DFT results

According to DFT-PBEsol, K2SeBr6 (potassium hexabromoselenate) (space group Fm-3m) (+1% (001) biaxial strain, out-of-plane dimension fixed) has a calculated band gap of 1.52 eV.
According to GW (G₀W₀@PBE), sodium lanthanum zirconium oxide (NaLaZr2O6) (space group P4/mmm) has a calculated band gap of 4.47 eV.
When GaP (P63mc) is measured, the band gap is 2.19 eV (nanostructure, film, 10 K, photoluminescence excitation). According to PBE+D2, wurtzite gallium phosphide (space group P6_3mc) has a calculated band gap of 1.41 eV.
At the rSCAN level, hafnium silicide (Hf5Si3) (space group P6_3/mcm) shows a calculated band gap of 0.00 eV.
At the DFT-PBEsol level, scandium indium gallium nitride (Sc2InGa2N5) (space group Immm) (at the lattice parameters of Sc2InAl2N5) shows a calculated band gap of 1.23 eV.
At the DFT-PBEsol level, GaSbP6 (space group R3m) (+2% (0001) biaxial strain, out-of-plane dimension fixed) shows a calculated band gap of 0.00 eV.
At the B3LYP level, Ge3SSeTe (space group P3m1) shows a calculated band gap of 1.39 eV.
At the GW (G₀W₀@PBE) level, cubic PTO (space group Pm-3m) shows a calculated band gap of 2.83 eV.
In the lab, MgZn2O3 (alloy, P63mc) shows a band gap of 3.99 eV (film, optical transmission). According to HSE06@PBE, MgZn2O3 (space group R3) has a calculated band gap of 3.31 eV.
At the DFT (LDA) level, Mo2W2S3Se5 (space group P3m1) shows a calculated band gap of 0.54 eV.
Experimentally, Mg0.5Zn0.5O (alloy) has a band gap of 4.5 eV (film, metastable solid solution). According to GW (G₀W₀@PBEsol), ordered Mg0.5Zn0.5O (space group R-3m) has a calculated band gap of 4.22 eV.
At the HSEsol level, barium chromium bismuth oxide (BaCr2Bi2O) (space group P4/mmm) shows a calculated band gap of 0.00 eV.
According to HSE06@PBE, Ca2Rb2AsSb (space group P4mm) (+1% (001) biaxial strain) has a calculated band gap of 2.09 eV.
At the hybrid DFT (HSE06) level, yttrium scandium indium nitride (YSc2In2N5) (space group Imm2) (+2% (001) biaxial strain) shows a calculated band gap of 2.10 eV.
Experiment gives SnO2 (rutile, P42/mnm) a band gap of 3.54 eV (298 K, direct). According to DFT-PBE, SnO2 (tin dioxide) (space group P3_121) has a calculated band gap of 1.84 eV.
At the DFT (r2SCAN) level, nickel gallium antimonide (Ni2GaSb) (space group Pmn2_1) (+2.4% (001) biaxial strain) shows a calculated band gap of 0.00 eV.